{"compound": "In2NP", "space_group": "R3m, rhombohedral", "system": "biaxially strained by +2% in the (0001) plane, cell otherwise fixed", "method": "WC", "energy relative to the unstrained cell [meV/atom]": 9.169, "mean in-plane stress, positive in tension [GPa]": 3.406}
{"compound": "CdZnS2", "space_group": "P3m1", "method": "GGA-PBEsol", "volume [Å³ per atom]": 21.9}
{"compound": "mercury zinc sulfide HgZnS2", "space_group": "P3m1, trigonal", "system": "biaxially strained by +2% in the (11-20) plane, cell otherwise fixed", "method": "GGA-PBE", "hole mass (harmonic mean over directions) [m_e]": 0.167}
{"compound": "ScBa2BiO6", "space_group": "P4/mmm", "method": "MACE-MPA-0 (machine-learned potential)", "elastic constant C44 [GPa]": 57.82}
{"compound": "Ta2O5", "space_group": "Cmmm", "system": "+1.6% biaxial strain in the (001) plane", "method": "GGA-PBEsol", "volume [Å³ per atom]": 14.2, "observed": "unstrained Ta2O5 (Pmmm): volume 12.73 Å³/atom (diffraction)"}
{"compound": "copper zinc oxide Cu2ZnO4", "space_group": "I41/a, tetragonal", "system": "(110) in-plane biaxial strain of +1%", "method": "GGA-PBEsol", "energy relative to the unstrained cell [meV/atom]": 1.085, "mean in-plane stress, positive in tension [GPa]": 1.673}
{"compound": "titanium niobium nitride TiNb2N3", "space_group": "I4/mmm, tetragonal", "system": "under uniaxial strain of -1% in the [110] direction", "method": "GGA-PBE", "mean transverse strain [%]": 0.158}
{"compound": "cadmium zinc selenide Cd2ZnSe3", "space_group": "P3m1, trigonal", "system": "biaxially strained by +1.5% in the (11-20) plane, cell otherwise fixed", "method": "HSE06@PBE", "theoretical band gap [eV]": 1.39, "observed": "unstrained Cd2ZnSe3 (alloy, P63mc): band gap 1.99 eV (295 K, photoluminescence)"}
{"compound": "bismuth aluminum oxide BiAlO3", "space_group": "R3m, rhombohedral", "method": "TPSS", "hole mass (harmonic mean over directions) [m_e]": 1.388}
{"compound": "SnGeSi2O8", "space_group": "P1", "system": "+1.5% uniaxial strain along [001], other dimensions held", "method": "GLLB-SC", "theoretical smallest direct gap [eV]": 6.578}
{"compound": "sodium metaniobate", "space_group": "R3m, rhombohedral", "system": "(11-20) in-plane biaxial strain of +2.4%", "method": "GGA-PBE", "lattice constant c [Å]": 7.139, "density [g/cm³]": 4.135, "mean distance to the nearest neighbour [Å]": 2.009, "shortest distance from Na to its first shell of neighbours [Å]": 2.515, "longest distance from Na to its first shell of neighbours [Å]": 2.595, "strain normal to the (11-20) plane [%]": -1.733, "observed": "unstrained NaNbO3 (lueshite, Pbcm): density 4.44 g/cm³"}
{"compound": "L12 Ni3Mn", "space_group": "Pm-3m", "method": "PET-OMat-S (machine-learned potential)", "remark": "without LO-TO splitting", "highest zone-center phonon frequency [cm⁻¹]": 287}